DFT results

Task: estimate the HISS result for Ti4CdC2P in No. 187.
Answer: calculated band gap 0.00 eV

Q: What does GW (G0W0 from HSE06) give for Na2CuTaS4 in I-42m?
A: The calculated band gap is 2.54 eV.

Q: What does DFT-HSE06 give for HfZrCN in No. 160?
A: The calculated band gap is 0.00 eV.

Q: What does LDA (VWN) give for intermetallic NbIr2Pt in No. 123?
A: The calculated band gap is 0.00 eV.

Task: estimate the DFT-HSE06 result for Y6NbSe12 (yttrium niobium selenide) in No. 148.
Answer: calculated band gap 0.00 eV

Q: What does HISS+SOC give for ordered PbS0.6Te0.4 in No. 12?
A: The calculated band gap is 0.36 eV.

Q: What does AM05 give for CsAgO2 (cesium silver oxide) in No. 15?
A: The calculated band gap is 1.26 eV.

Task: estimate the DFT (LDA) result for TlScS2 in P63/mmc.
Answer: calculated band gap 0.78 eV
Experiment gives TlScS2 (P63/mmc) a band gap of 1.51 eV (optical).